First-principles data

* SnPtGe in F-43m: DFT (LDA) D(E) averaged from about 0.2 eV below to about 0.2 eV above EF 0.403 states/eV per atom, mean carrier speed at the Fermi energy 7.778 10⁵ m/s, Voigt–Reuss–Hill shear modulus 17.51 GPa, Hill-averaged Young's modulus 50.18 GPa, elastic modulus C11 157.9 GPa, elastic modulus C12 107.5 GPa
* TaPtCuZn in F4̄3m, no. 216: DFT (LDA) D(E) averaged from about 0.2 eV below to about 0.2 eV above EF 0.341 states/eV per atom, mean carrier speed at the Fermi energy 2.920 10⁵ m/s
* W₃MoAl₂C₂ in P3m1, no. 156, in the unit cell of Nb₃MoAl₂C₂: r2SCAN+SOC D(E) averaged from about 0.2 eV below to about 0.2 eV above EF 0.658 states/eV per atom
* Hf2Pb in I4/mmm: DFT-PBEsol D(E) averaged from about 0.2 eV below to about 0.2 eV above EF 0.488 states/eV per atom, mean carrier speed at the Fermi energy 3.598 10⁵ m/s
* TiPdGe in P6̄2m, no. 189: AM05 D(E) averaged from about 0.2 eV below to about 0.2 eV above EF 0.559 states/eV per atom
* CuCrSe₂ in R3m, no. 160, under 5 GPa pressure: DFT (LDA) D(E) averaged from about 0.2 eV below to about 0.2 eV above EF 0.228 states/eV per atom, mean carrier speed at the Fermi energy 1.968 10⁵ m/s, spin polarization near the Fermi level 56.20 %, highest spin moment of any atom 2.710 Bohr magnetons
* Y2ZrScP2 in Immm, +0.8% biaxial strain in the (001) plane: r2SCAN+D3(BJ) D(E) averaged from about 0.2 eV below to about 0.2 eV above EF 1.051 states/eV per atom, ΔE vs. the undeformed cell 1.421 meV/atom, average in-plane stress (tensile positive) 1.403 GPa
* WTaCu₂ in P6̄m2, no. 187, in the unit cell of TiTaCu₂: DFT-PBEsol D(E) averaged from about 0.2 eV below to about 0.2 eV above EF 0.693 states/eV per atom, mean carrier speed at the Fermi energy 4.508 10⁵ m/s, intraband plasma frequency ωp (isotropic average) 5.735 eV, intraband plasma frequency ωp (E ∥ ab) 6.253 eV, c-axis unscreened plasma energy 4.525 eV, product of resistivity and electron mean free path, averaged over directions 7.935 10⁻¹⁶ Ω m²
* Ca2CuNiGe2 in P-4m2: DFT-PBEsol D(E) averaged from about 0.2 eV below to about 0.2 eV above EF 0.576 states/eV per atom, Voigt–Reuss–Hill shear modulus 37.41 GPa, Hill-averaged Young's modulus 94.30 GPa, elastic modulus C11 134.6 GPa, elastic modulus C12 25.47 GPa, elastic modulus C13 44.80 GPa
* TaSi₂CGe₂ in Imm2, no. 44: rev-vdW-DF2 D(E) averaged from about 0.2 eV below to about 0.2 eV above EF 0.340 states/eV per atom
* B19 NbPt, +1.8% [010]/[001] shear strain: DFT-r2SCAN D(E) averaged from about 0.2 eV below to about 0.2 eV above EF 0.830 states/eV per atom, mean carrier speed at the Fermi energy 4.181 10⁵ m/s, ΔE vs. the undeformed cell 1.130 meV/atom, shear stress σs 1.233 GPa
* Pt₃Ag₂Cu in P3̄m1, no. 164: DFT-r2SCAN D(E) averaged from about 0.2 eV below to about 0.2 eV above EF 0.383 states/eV per atom, intraband plasma frequency ωp (isotropic average) 7.024 eV, intraband plasma frequency ωp (E ∥ ab) 7.785 eV, c-axis unscreened plasma energy 5.176 eV, product of resistivity and electron mean free path, averaged over directions 8.705 10⁻¹⁶ Ω m², (ρλ)_ab 7.133 10⁻¹⁶ Ω m²
* TiNbGe in P-62m: MS2 D(E) averaged from about 0.2 eV below to about 0.2 eV above EF 0.683 states/eV per atom
* ScAlSn in Cmcm: DFT-HSE06 D(E) averaged from about 0.2 eV below to about 0.2 eV above EF 0.311 states/eV per atom, Voigt–Reuss–Hill shear modulus 33.13 GPa, Hill-averaged Young's modulus 86.75 GPa, ν_VRH 0.309, longitudinal sound velocity vl (polycrystalline) 4.912 km s⁻¹, speed of sound (shear waves, polycrystal) 2.580 km s⁻¹
* Zr₃Ga in Pm3̄n, no. 223, in the unit cell of Ti₃Ga: SCAN D(E) averaged from about 0.2 eV below to about 0.2 eV above EF 0.926 states/eV per atom
* Na2AgAuSe2 in P-6m2, on the lattice of Na2AgAuTe2: DFT-PBEsol D(E) averaged from about 0.2 eV below to about 0.2 eV above EF 0.053 states/eV per atom
* Ti₂In in Cmcm, no. 63: DFT-r2SCAN D(E) averaged from about 0.2 eV below to about 0.2 eV above EF 0.858 states/eV per atom
* Sc₂RuIn in P4/mmm, no. 123, under 3 GPa pressure: WC D(E) averaged from about 0.2 eV below to about 0.2 eV above EF 0.356 states/eV per atom, mean carrier speed at the Fermi energy 5.455 10⁵ m/s
* MnGe in P213: DFT-PBEsol D(E) averaged from about 0.2 eV below to about 0.2 eV above EF 0.690 states/eV per atom, spin polarization near the Fermi level 9.91 %, highest spin moment of any atom 1.969 Bohr magnetons; vs experiment: ordered moment 1.81 μB (B20, for Mn, neutron powder diffraction)
* VPd₂Zn in P4/mmm, no. 123, in the unit cell of VPd₂Au: DFT-PBEsol D(E) averaged from about 0.2 eV below to about 0.2 eV above EF 0.630 states/eV per atom, mean carrier speed at the Fermi energy 4.157 10⁵ m/s, intraband plasma frequency ωp (isotropic average) 4.744 eV, intraband plasma frequency ωp (E ∥ ab) 4.680 eV, c-axis unscreened plasma energy 4.869 eV, product of resistivity and electron mean free path, averaged over directions 10.92 10⁻¹⁶ Ω m²
* ZrIn2Ga in I4/mmm, at 0.5 GPa: DFT-r2SCAN D(E) averaged from about 0.2 eV below to about 0.2 eV above EF 0.276 states/eV per atom, mean carrier speed at the Fermi energy 7.943 10⁵ m/s
* VSi in P213: WC D(E) averaged from about 0.2 eV below to about 0.2 eV above EF 0.494 states/eV per atom
* TiPtCuAl in F4̄3m, no. 216: DFT-PBEsol D(E) averaged from about 0.2 eV below to about 0.2 eV above EF 0.403 states/eV per atom, mean carrier speed at the Fermi energy 2.636 10⁵ m/s, Voigt–Reuss–Hill shear modulus 44.20 GPa, Hill-averaged Young's modulus 122.5 GPa, elastic modulus C11 194.9 GPa, elastic modulus C12 171.9 GPa
* Hf2IrCu in Fm-3m: r2SCAN+rVV10 D(E) averaged from about 0.2 eV below to about 0.2 eV above EF 0.604 states/eV per atom, mean carrier speed at the Fermi energy 4.223 10⁵ m/s
* NbW₃Ti₂C₃ in P3m1, no. 156, in the unit cell of NbW₃Mo₂C₃: WC D(E) averaged from about 0.2 eV below to about 0.2 eV above EF 0.428 states/eV per atom
* Cu2HgSnSe3Te in Cm: DFT (LDA) D(E) averaged from about 0.2 eV below to about 0.2 eV above EF 0.080 states/eV per atom
* Hf2Zr2C in P-3m1: DFT-HSE06 D(E) averaged from about 0.2 eV below to about 0.2 eV above EF 0.468 states/eV per atom, Voigt–Reuss–Hill shear modulus 77.77 GPa, Hill-averaged Young's modulus 192.4 GPa, elastic modulus C11 260.6 GPa, elastic modulus C12 72.89 GPa, elastic modulus C13 49.23 GPa
* HfW₂C₃ in P3̄m1, no. 164: WC D(E) averaged from about 0.2 eV below to about 0.2 eV above EF 0.450 states/eV per atom
* Hf₂Ti₂O in P4/mmm, no. 123: BEEF-vdW D(E) averaged from about 0.2 eV below to about 0.2 eV above EF 0.848 states/eV per atom
* MoGaAs in P4/nmm, on the lattice of TaGaAs: r2SCAN+SOC D(E) averaged from about 0.2 eV below to about 0.2 eV above EF 0.136 states/eV per atom
* Zr₂CO in R3̄m, no. 166, under 2 GPa pressure: DFT-PBEsol D(E) averaged from about 0.2 eV below to about 0.2 eV above EF 0.295 states/eV per atom, mean carrier speed at the Fermi energy 6.775 10⁵ m/s, intraband plasma frequency ωp (isotropic average) 6.069 eV, intraband plasma frequency ωp (E ∥ ab) 6.864 eV, c-axis unscreened plasma energy 4.034 eV, product of resistivity and electron mean free path, averaged over directions 11.33 10⁻¹⁶ Ω m²
* HfZrTi₂N₄ in Pmm2, no. 25: mBEEF D(E) averaged from about 0.2 eV below to about 0.2 eV above EF 0.274 states/eV per atom